Calculated properties

## PbS in Pnma
r2SCAN+rVV10 results
V/N: 26.2 Å3/atom
experiment: PbS (Fm-3m): volume = 26.06 Å³/atom (250 K, diffraction)